DFT results

Compound & Space group & Case & measured & Functional & Remark & Result \\
\hline
orthorhombic copper germanium selenide & - & (001) in-plane biaxial strain of +1% & - & r2SCAN meta-GGA & - & largest Ge–ligand distance in the first coordination shell 2.511 Å; ε_zz (z normal to the (001) plane) -1.252 % \\
AgSc2AsSe2 & I-4m2 & +1% uniaxial strain along [100] & - & DFT (PBEsol) & - & computed smallest valence-to-conduction band gap at the same k-point 1.414 eV \\
Ag2Ni3Zn & P4/mmm & - & - & DFT (PBEsol) & - & minimum optical phonon frequency ω_min at the Γ point (imaginary modes negative) 91.88 cm⁻¹ \\
cubic perovskite cesium cadmium chloride & - & - & - & BLYP & without LO-TO splitting & highest optical phonon frequency at Γ 196 cm⁻¹ \\
TaNi2Al intermetallic & #123 & - & - & DFT (PBEsol) & doubtful & ⟨v_F⟩ 4.345 10⁵ m/s \\
Ba2AgAuO4 (barium silver gold oxide) & #12 & - & - & r2SCAN-L & - & cell volume per atom 18 Å³/atom \\
ZnCd2Se3 (zinc cadmium selenide) & #156 & -3% strain along [0001], no Poisson relaxation & - & HSE06 hybrid DFT & without LO-TO splitting & highest optical phonon frequency at Γ 240 cm⁻¹ \\
V3Hf3C2N4 & #156 & - & - & DFT (PBEsol) & - & electronic DOS in a window of about ±0.4 eV centered on the Fermi energy 0.513 states/eV per atom; modulus of rigidity (Hill average) 164.5 GPa; modulus of elasticity (Hill average) 413.5 GPa; elastic tensor component C11 494.9 GPa; elastic tensor component C12 146.9 GPa; elastic tensor component C13 201.4 GPa \\
Nb4VCr intermetallic & #38 & - & - & DFT (PBEsol) & - & cell volume per atom 16 Å³/atom \\
Mg3CdO4 & Pmmm & - & - & DFT (PBEsol) & - & computed smallest valence-to-conduction band gap at the same k-point 2.648 eV \\
YC8 (yttrium carbide) & #191 & - & - & DFT (PBEsol) & - & elastic tensor component C33 196.9 GPa; elastic tensor component C44 22.25 GPa; ν_H 0.258 \\
ZrInAl2 & I-4m2 & - & - & r2SCAN meta-GGA & - & electronic DOS in a window of about ±0.2 eV centered on the Fermi energy 0.305 states/eV per atom; ⟨v_F⟩ 6.822 10⁵ m/s; polarization-averaged intraband plasma energy 4.714 eV; intraband plasma energy for polarisation parallel to the basal plane 4.842 eV; c-axis Drude plasma frequency 4.448 eV; ρ × λ (directional average) 17.03 10⁻¹⁶ Ω m² \\
KAuC2 (potassium gold carbide) & #131 & - & - & DFT (PBEsol) & - & cell volume per atom 24 Å³/atom \\
dichlorodifluoromethane & #43 & at p = 3 GPa & - & rVV10 & - & computed E_gap 5.2 eV \\
AuPS2 & #6 & (100) in-plane biaxial strain of +2% & - & r2SCAN+D3(BJ) & - & computed E_gap 0.7 eV \\
Ga4PSb3 & P-4m2 & - & - & HSE06 hybrid DFT & - & computed smallest valence-to-conduction band gap at the same k-point 0.857 eV \\
ZrNbB4 & Immm & - & - & r2SCAN meta-GGA & - & ρ 6.469 g/cc; mean NN distance 2.030 Å; a-axis lattice constant 3.137 Å; b-axis lattice constant 5.418 Å; c-axis lattice parameter 6.869 Å; mean distance between the niobium site and the 12 closest atoms 2.493 Å \\
PbZn2SrTeSe3 & #6 & - & - & DFT (PBEsol) & - & CBM effective mass 0.24 m_0 \\
GaTeS & #63 & at p = 4.5 GPa & - & DFT (PBEsol) & - & a-axis lattice constant 3.619 Å; b-axis lattice constant 13.26 Å; c-axis lattice parameter 5.281 Å; ρ 6.013 g/cc; mean NN distance 2.511 Å; mean distance between the gallium site and the 6 closest atoms 2.609 Å \\
CdHg3Bi4As4 (cadmium mercury bismuth arsenide) & #156 & - & - & r2SCAN meta-GGA & - & electronic DOS in a window of about ±0.4 eV centered on the Fermi energy 0.283 states/eV per atom; highest Γ-point phonon frequency of the simulation cell 163.8 cm⁻¹; mixing energy relative to HgBiAs and CdBiAs in the P3m1 structure 6.617 meV atom⁻¹ \\
Mn7S3Te4 & Imm2 & - & - & MACE-MPA-0 (machine-learned potential) & not the ground state & cell volume per atom 28 Å³/atom \\
MgHg3Ir2Cu6 & R3m & - & - & PET-MAD-S 1.6 (machine-learned potential) & - & cell volume per atom 15 Å³/atom \\
zinc-blende BP & F-43m & - & formation enthalpy -115.5 kJ/mol (298 K, fluorine combustion calorimetry) & DFT-LDA & - & formation energy from the elements -0.5 eV atom⁻¹ \\
ScLiTe2 (scandium lithium telluride) & #160 & - & - & HSE06 hybrid DFT & - & formation energy from the elements -1.4 eV atom⁻¹ \\
KZn2Cd2As3 & R-3m & - & - & r2SCAN meta-GGA & - & computed E_gap 0.0 eV \\
NbRh3Cd2 & P4/mmm & - & - & DFT (PBEsol) & - & formation energy from the elements -0.3 eV atom⁻¹ \\
Cu3AsS2Se2 & C2 & - & - & MACE-MPA-0 (machine-learned potential) & - & cell volume per atom 20 Å³/atom \\
KCsSb2O4 & #5 & - & - & HSE06 hybrid DFT & - & computed smallest valence-to-conduction band gap at the same k-point 3.423 eV \\
Ti2Pd3 intermetallic & #12 & - & - & DFT (PBEsol) & - & minimum optical phonon frequency ω_min at the Γ point (imaginary modes negative) 121.1 cm⁻¹ \\
Ca3S2Te & #164 & - & - & DFT (PBEsol) & - & Debye characteristic temperature from elastic data 360.8 K \\
Cu4Ni2Sn3Sb3 (copper nickel tin antimonide) & #155 & under biaxial strain of +3% in the (11-20) plane, other dimensions fixed & - & r2SCAN meta-GGA & without LO-TO splitting & highest optical phonon frequency at Γ 202 cm⁻¹ \\
NiP2O6 & C2/m & on the lattice of NiV2O6 & - & HSE06 hybrid DFT & doubtful: this method may have relaxed the cell to another structure than the given one & highest spin moment of any atom 1.835 Bohr magnetons \\